We ran HSE06+D3 on CsNO3-II and found that its calculated Eg is 5.6 eV.
We ran RPBE on B20 AlPt in #198 and found that its E_f is -1.0 eV per atom. Experiment gives it a formation enthalpy of -47.95 kcal/mol (298 K).
When Rb2Cu2TiS4 in P42/mcm is calculated with HSE06+D3, the calculated smallest valence-to-conduction band separation at the same k-point is 3.00 eV.
We ran vdW-DF3-opt2 on Nowotny chimney-ladder Mn15Si26 and found that its spin contribution to the Mn magnetic moment is 0.00 μ_B.
When CsCl-type ZnTm is calculated with B3LYP, the K0 is 65 GPa. In the lab, ZnTm (Pm-3m) shows a bulk modulus of 70.7 GPa (300 K).
When Cs2KMnF6 in Fm-3m is calculated with r2SCAN+U, the net magnetic moment μ is 0.4 μB/atom.
We ran PBE+D3 on Al2Co3Si3O12 in #230 (remark: D3 may have made this false) and found that its lattice parameter a is 11.473 Å. In experiments on it, a = 11.46 Å (diffraction).
We ran DFT (PBE) on pyrochlore Ti2Y2O7 and found that its K0 is 185 GPa. In experiments on it, the bulk modulus is 204 GPa (high-pressure X-ray diffraction).
We ran LAK on Th2S3 in #62 and found that its E_f is -2.2 eV per atom. Experimentally, it has a formation enthalpy of -1082.7 kJ/mol (298 K).
When TiBr4 in #205 is calculated with PBE+D3, the E_f is -1.1 eV per atom. In experiments on it, the formation enthalpy is -616.5 kJ/mol, or -1.278 eV/atom (powder, 298.15 K, calorimetry of the direct reaction of titanium with bromine).
We ran LC-ωPBE on Tl6SI4 in #128 (structure from r2SCAN with the rVV10 vdW correction) and found that its calculated Eg is 6.0 eV. As measured, it has a band gap of 2.04 eV (direct).
When cubic Laves phase Ni2Sc is calculated with revTPSS, the volume is 13 Å³ per atom. When it is measured, the volume is 13.72 Å³/atom (diffraction).
When cubic FeS2 (structure from r2SCAN relaxation) is calculated with RPA, the E_f is -0.6 eV per atom. Measurements on FeS2 (Pa-3) find a formation enthalpy of -178 kJ/mol (pyrite, 298 K).
When CuAs2O4 in #135 is calculated with r2SCAN, Reuss's bound, as under hydrostatic pressure, the K0 is 30 GPa.
When orthorhombic SnCaO3 is calculated with BLYP, the K0 is 133 GPa. When SnCaO3 (Pnma) is measured, the bulk modulus is 163 GPa (GdFeO3-type perovskite, isothermal, from high-pressure compression).
We ran B3LYP on Re2C in #194 and found that its K0 is 404 GPa. In the lab, it shows a bulk modulus of 375 GPa (single crystal, single-crystal XRD under compression).